Simulation summary

When tetragonal La8Ge5S [I-4, No. 82] is calculated with r2SCAN meta-GGA (remark: the magnetic order is undecided), the largest atomic moment is 0.08 μB, the magnetisation is 0.05 T, the size of the spin polarisation at Fermi level is 35 % and the lead of parallel spins over the best other order is 2 meV per magnetic atom.
When Y2Cr2C3 [C2/m] is calculated with r2SCAN meta-GGA, the largest atomic moment is 0.78 μB, the magnetisation is 0.00 T, the size of the spin polarisation at Fermi level is 0.00 % and the lead of parallel spins over the best other order is -9 meV per magnetic atom.
We ran r2SCAN meta-GGA on TcCoIn [I4mm] and found that its largest atomic moment is 1.10 μB, its magnetisation is 0.334 T, its size of the spin polarisation at Fermi level is 28 % and its lead of parallel spins over the best other order is 28 meV per magnetic atom.
When rhombohedral Ti4ZnN2 [R-3m, No. 166] is calculated with r2SCAN meta-GGA (remark: the magnetic order is undecided), the largest atomic moment is 0.11 μB, the magnetisation is 0.07 T, the size of the spin polarisation at Fermi level is 15 % and the lead of parallel spins over the best other order is 1 meV per magnetic atom.
We ran r2SCAN meta-GGA on tetragonal Mn3Co4Ga [I4/mmm, No. 139] and found that its largest atomic moment is 3.12 μB, its magnetisation is 1.55 T and its size of the spin polarisation at Fermi level is 72 %.
We ran r²SCAN+rVV10 on VTe5 [Cmcm] and found that its largest atomic moment is 1.61 μB, its magnetisation is 0.00 T, its size of the spin polarisation at Fermi level is 0.00 % and its lead of parallel spins over the best other order is -10 meV per magnetic atom.
We ran r²SCAN+rVV10 on ZrNbTe4 [C2/m] (remark: the magnetic order is undecided) and found that its largest atomic moment is 0.10 μB, its magnetisation is 0.01 T, its size of the spin polarisation at Fermi level is 13 % and its lead of parallel spins over the best other order is 0.0 meV per magnetic atom.
When tetragonal GdZnSbO [P4/nmm, No. 129] is calculated with r2SCAN meta-GGA, the largest atomic moment is 6.86 μB, the magnetisation is 0.00 T and the lead of parallel spins over the best other order is -6 meV per magnetic atom.
We ran r2SCAN meta-GGA on rhombohedral Fe5CoGa2 [R3m, No. 160] and found that its largest atomic moment is 2.77 μB, its magnetisation is 1.703 T, its size of the spin polarisation at Fermi level is 48 % and its lead of parallel spins over the best other order is 48 meV per magnetic atom.
When rhombohedral La2Ni16Ga [R3m, No. 160] is calculated with r2SCAN meta-GGA, the largest atomic moment is 0.56 μB, the magnetisation is 0.33 T, the size of the spin polarisation at Fermi level is 59 % and the lead of parallel spins over the best other order is 29 meV per magnetic atom.
When orthorhombic Y5Al2Bi2 [Cmce, No. 64] is calculated with r2SCAN meta-GGA, the largest atomic moment is 0.12 μB, the magnetisation is 0.04 T, the size of the spin polarisation at Fermi level is 41 % and the lead of parallel spins over the best other order is 5 meV per magnetic atom.
We ran r²SCAN+U on tetragonal NiGeTeO6 [P42nm, No. 102] and found that its largest atomic moment is 1.70 μB, its magnetisation is 0.00 T and its lead of parallel spins over the best other order is -7 meV per magnetic atom.
When orthorhombic MnNiGe [Pnma] is calculated with r2SCAN meta-GGA, the largest atomic moment is 3.53 μB, the magnetisation is 0.98 T, the size of the spin polarisation at Fermi level is 3 % and the lead of parallel spins over the best other order is 5.5 meV per magnetic atom.
When Ti5Nb [Cm] is calculated with r2SCAN meta-GGA, the largest atomic moment is 0.46 μB, the magnetisation is 0.00 T and the size of the spin polarisation at Fermi level is 0.00 %.
We ran r2SCAN meta-GGA on rock salt CeSb (remark: the magnetic order is undecided) and found that its largest atomic moment is 1.04 μB, its magnetisation is 0.00 T, its size of the spin polarisation at Fermi level is 0.00 % and its lead of parallel spins over the best other order is -3 meV per magnetic atom. Experimentally, it has an ordered moment of 2 μB (magnetically ordered phases, for Ce, quoted from earlier experiments) and a saturation moment per atom of 1 μB (field-aligned paramagnetic phase above the 1/3 plateau, single crystal, SQUID magnetometry).
We ran r2SCAN meta-GGA on orthorhombic Mn3Fe3Ga2 [Pmmm, No. 47] and found that its largest atomic moment is 3.41 μB, its magnetisation is 0.00 T, its size of the spin polarisation at Fermi level is 0.00 % and its lead of parallel spins over the best other order is -14 meV per magnetic atom.
When cubic MnCo [Pm-3m, No. 221] is calculated with r2SCAN meta-GGA, the largest atomic moment is 3.02 μB, the magnetisation is 2.05 T, the size of the spin polarisation at Fermi level is 85 % and the lead of parallel spins over the best other order is 48 meV per magnetic atom.
When Ba2IrO4 [I4/mmm] is calculated with r2SCAN meta-GGA (remark: the magnetic order is undecided), the largest atomic moment is 0.40 μB, the magnetisation is 0.09 T, the size of the spin polarisation at Fermi level is 35 % and the lead of parallel spins over the best other order is 1 meV per magnetic atom. Experimentally, Ba2IrO4 (I4/mmm) has an ordered moment of 0.34 μB (for Ir, muon spin rotation).
When Ta2CoSi2 [C2/m] is calculated with r2SCAN meta-GGA, the largest atomic moment is 0.61 μB, the magnetisation is 0.00 T, the size of the spin polarisation at Fermi level is 0.00 % and the lead of parallel spins over the best other order is -20 meV per magnetic atom.
When monoclinic Zr3TiN [C2/m, No. 12] is calculated with r2SCAN meta-GGA (remark: the magnetic order is undecided), the largest atomic moment is 0.26 μB, the magnetisation is 0.00 T, the size of the spin polarisation at Fermi level is 0.00 % and the lead of parallel spins over the best other order is -1 meV per magnetic atom.
When NiSb2O6 [P42/mnm] is calculated with r2SCAN meta-GGA, the largest atomic moment is 1.66 μB, the magnetisation is 0.00 T and the lead of parallel spins over the best other order is -9 meV per magnetic atom. In the lab, it shows an ordered moment of 1.6 μB (for Ni, 1.5 K, neutron powder diffraction).
We ran r2SCAN meta-GGA on trigonal Nb3Fe8Al [P3m1, No. 156] (remark: the magnetic order is undecided) and found that its largest atomic moment is 2.53 μB, its magnetisation is 1.174 T, its size of the spin polarisation at Fermi level is 29 % and its lead of parallel spins over the best other order is 2 meV per magnetic atom.
We ran r2SCAN meta-GGA on Ni5O6 [C2/m] and found that its largest atomic moment is 1.56 μB, its magnetisation is 0.00 T and its lead of parallel spins over the best other order is -89 meV per magnetic atom.
When tetragonal NbMn2Ni9 [P4/mmm, No. 123] is calculated with r2SCAN meta-GGA (remark: the magnetic order is undecided), the largest atomic moment is 3.67 μB, the magnetisation is 0.951 T, the size of the spin polarisation at Fermi level is 18 % and the lead of parallel spins over the best other order is 0.0 meV per magnetic atom.